Simulation summary

According to DFT-HSE06, orthorhombic Sc$_{2}$W$_{3}$O$_{12}$ has a volume of 18.6 Å³/atom. In the lab, it shows a volume of 18.18 Å³/atom (200 K, diffraction). At the r2SCAN+U level, Ti$_{2}$V(PO$_{4}$)$_{3}$ (No. 161) shows a volume of 12.3 Å³/atom. According to r2SCAN+rVV10, Ti$_{4}$TaC$_{4}$ (No. 87) has a volume of 11.4 Å³/atom. At the optB86b-vdW level, PdBr (No. 166) shows a volume of 22.0 Å³/atom.